First-principles data

Calculations on Na2CuTaS4 (space group I-42m, No. 121) with DFT-PBEsol yield a lowest q = 0 optical phonon frequency ν_opt (minus sign if imaginary) of 63.78 cm⁻¹, a ⟨ε_∞⟩ of 5.805 and a static refractive index n(0) averaged over directions of 2.409.

With HSE06+D3, we obtain for montroydite (mercury(II) oxide) (+2% isotropic strain within the (001) plane) an atomic volume of 17.6 Å³ per atom. As measured, unstrained HgO (Pnma) has a volume of 16.07 Å³/atom (diffraction).

With DFT-PBEsol, we obtain for Cu3VS3Se (space group R3m, No. 160) (under uniaxial strain of -0.75% in the [11-20] direction) a static dielectric constant κ of 8.3.

Calculations on TaPb2CGe2 (space group I-4m2, No. 119) with GAM yield a computed E_gap of 0.00 eV.

Calculations on Sn2PtS4Se2 (space group C2/m) (+1% biaxial strain in the (100) plane) with GW (G₀W₀@HSE06) yield a computed smallest valence-to-conduction band gap at the same k-point of 2.115 eV.

Calculations on KCaI2Br (space group P1) (+3% biaxial strain in the (001) plane, other dimensions held) with GW (G₀W₀@r2SCAN) yield a computed E_gap of 6.31 eV.

With DFT-HSE06, we obtain for MgScTi (space group I4mm, No. 107) a density of electronic states g(E) within roughly 0.2 eV on either side of the Fermi level of 0.381 states/eV per atom and a mean magnitude of the group velocity on the Fermi surface of 4.667 10⁵ m/s.

With DFT-HSE06, we obtain for PtAg3 (space group Pm-3m, No. 221) (under uniaxial strain of -1% in the [001] direction) an atomic volume of 16.8 Å³ per atom.